{"compound": "Ir2AlSi", "space_group": "No. 225", "method": "GGA-PBEsol", "atomic volume [Å3/atom]": 13}
{"compound": "ZnS", "space_group": "R3m", "system": "+3% biaxial strain in the (0001) plane", "method": "r2SCAN+D3(BJ)-ATM", "atomic volume [Å3/atom]": 20, "lab value": "unstrained ZnS (16-layer polytype, P63mc): volume = 19.78 Å³/atom (diffraction)"}
{"compound": "PtAuAl4", "space_group": "No. 123", "method": "LDA", "atomic volume [Å3/atom]": 17}
{"compound": "ordered AlP0.2As0.2Sb0.6", "space_group": "No. 44", "system": "external pressure of 1 GPa", "method": "HSE06", "atomic volume [Å3/atom]": 26}
{"compound": "Sc2HfC2", "space_group": "No. 71", "method": "HSE06", "atomic volume [Å3/atom]": 15}
{"compound": "ordered Hg0.2Zn0.8Te0.8S0.2", "space_group": "No. 82", "method": "LDA", "atomic volume [Å3/atom]": 26}
{"compound": "ZnIn3AsTe4", "space_group": "No. 1", "method": "PBEsol+D3", "atomic volume [Å3/atom]": 31}
{"compound": "ordered Sn0.125Si0.875", "space_group": "No. 38", "method": "GFN1-xTB (tight binding)", "atomic volume [Å3/atom]": 23}